Calculated properties

crystal & symmetry & case & theory & calculated band gap [eV] & experiment \\
\hline
Ga4AsP3 & #215 & - & PBEsol+D3 & 1.24 & GaP0.75As0.25 (alloy, F-43m): band gap 2.12 eV (300 K, indirect, single-crystal epitaxial film, optical measurement) \\
CsCl-type RuAl & - & (110) slab, t_film = 6.4 Å & DFT-LDA & 0.00 & bulk RuAl (Pm-3m): band gap 0 eV (metallic, no gap) \\
hexagonal InN & - & (10-10) slab, t_film = 12.4 Å & HSE & 0.85 & bulk InN (P63mc): band gap 0.7 eV (approximate) \\
TlInS2-II & - & (11-20) slab, t_film = 7.7 Å & GGA-PBEsol & 0.93 & bulk TlInS2 (monoclinic layered, C2/c): band gap 2.23 eV (300 K, optical measurements) \\